perovskite lanthanum lutetium oxide(100) surface, 6.0 Å thick film / PBE+D3(BJ) / ionization potential: 5.09 eV
BiSbSeTe$_{2}$, neutral selenium-site vacancy in a sheet, cell size N$_{atoms}$ = 35 / PBEsol / ionization potential: 4.69 eV
MgTa2O6 (P42/mnm), (100) surface, 9.5 Å film / HSE06@PBE / ionization potential: 9.29 eV
InAl2P3 (Imm2), (010) surface, 17.8 Å film / PBEsol / ionization potential: 5.51 eV
HfSn$_{2}$S$_{6}$ (C2/m), 2D sheet, 2 monolayers / PBE+D3(BJ) / ionization potential: 6.56 eV
chalcopyrite ZGP(110) surface, 9.7 Å thick film / optB86b-vdW / ionization potential: 5.48 eV
ZnSnS$_{2}$ (R3m), 2D sheet, 2 monolayers / PBE0@PBE (remark: doubtful) / ionization potential: 6.50 eV
GeSi$_{2}$(100) surface (C2/m), d$_{slab}$ = 11.7 Å, hydrogen termination / LDA / ionization potential: 4.68 eV
SiGe$_{2}$N$_{4}$(010) surface (P2$_{1}$/m), 6.0 Å thick film / optB88-vdW / ionization potential: 6.35 eV
rhombohedral LAO(11-20) surface, 10.7 Å thick film / PBE+D3(BJ) / ionization potential: 6.23 eV
Ge5Si2C (P3m1), (11-20) surface, 9.4 Å film / LDA / ionization potential: 4.78 eV
orthorhombic cadmium orthostannate(010) surface, 10.0 Å thick film / LDA / ionization potential: 6.17 eV
PbSbAsO$_{6}$(11-20) surface (P312), 10.4 Å thick film / HSE06@PBE / ionization potential: 8.28 eV
alpha-tin monoselenide, 2D sheet, 1-layer / SCAN / ionization potential: 4.44 eV [experiment: SnSe (orthorhombic (GeS-type, Pnma)): ionisation energy = 4.92 eV ((100) face, XPS secondary cut-off)]
GeSb$_{2}$S$_{2}$Te$_{2}$ (R3m), 2D sheet, 1-layer / HSE06 (remark: doubtful) / ionization potential: 6.36 eV
ZrSn$_{2}$S$_{6}$, neutral tin-site vacancy in a sheet, cell size N$_{atoms}$ = 27 / PBE (remark: doubtful) / ionization potential: 6.23 eV
polar orthorhombic hafnia(100) surface (Pca2$_{1}$), 10.4 Å thick film / r2SCAN (remark: doubtful: the cells may differ in a second way, such as a distortion that only some of them made, so their differences needn't come from the stated change) / ionization potential: 7.49 eV
β-digallium triselenide(010) surface (Cc), 5.8 Å thick film / PBE0@PBE / ionization potential: 6.51 eV
MoPBr, sheet / PBE (remark: doubtful) / ionization potential: 3.47 eV
LiNbO3-type lithium tantalate(11-20) surface, 10.3 Å thick film / rVV10 / ionization potential: 6.91 eV
ordered Bi$_{2}$S$_{0.5}$Se$_{2.5}$ (Pm), 2D sheet, 2 monolayers / HSE06@PBE (remark: doubtful) / ionization potential: 5.75 eV
InGaAl2P4 (P3m1), (11-20) surface, 5.9 Å film / HSE06@PBE / ionization potential: 6.09 eV
PbSnO$_{2}$ (Pmma), 2D sheet, 1-layer / rev-vdW-DF2 / ionization potential: 4.84 eV
ordered Al$_{0.5}$Ga$_{0.5}$N(100) surface (Pca2$_{1}$), 13.7 Å thick film / PBEsol / ionization potential: 5.79 eV
LuF3 (P-3m1), (10-10) surface, 13.2 Å film / HSE06@PBE / ionization potential: 11.45 eV
ZrTiHf$_{4}$S$_{12}$, 2D sheet / LDA / ionization potential: 6.39 eV
Si2N2O (Cmc21), (010) surface, 11.1 Å film / LDA / ionization potential: 6.66 eV
ordered Cd$_{0.5}$Zn$_{0.5}$Se(11-20) surface (P3m1), 8.1 Å thick film / HSE06@PBE / ionization potential: 6.40 eV
ordered Hf$_{0.5}$Zr$_{0.5}$Se$_{0.5}$S$_{2.5}$ (Pm), 2D sheet, 1-layer / HSE06@PBE (remark: doubtful) / ionization potential: 6.15 eV
As$_{2}$Se$_{3}$ (arsenic selenide), neutral antisite arsenic on the selenium sublattice (site 1 of 2) in a sheet, cell size N$_{atoms}$ = 30 / HSE06@PBE / ionization potential: 5.44 eV
rhombohedral BiI3 (R-3), sheet, 2 layers / PBE+D3(BJ) / ionization potential: 6.38 eV [experiment: BiI3 (R-3): ionisation energy = 6 eV (film, ultraviolet photoelectron spectroscopy)]
ZnTe (F-43m), (110) surface, 19.3 Å film / HSE06@PBE / ionization potential: 5.60 eV [experiment: ionisation energy = 5.76 eV ((110) face)]